{"compound": "KGeBrCl2", "space_group": "P21/m", "method": "r²SCAN+rVV10", "average volume per atom [Å³ per atom]": 28.8}
{"compound": "RbLiMo3O10", "space_group": "Pmma", "experiment": "RbLiMo3O10 (Pnma): volume 14.59 Å³/atom (296 K, diffraction)", "method": "r2SCAN", "average volume per atom [Å³ per atom]": 14.4}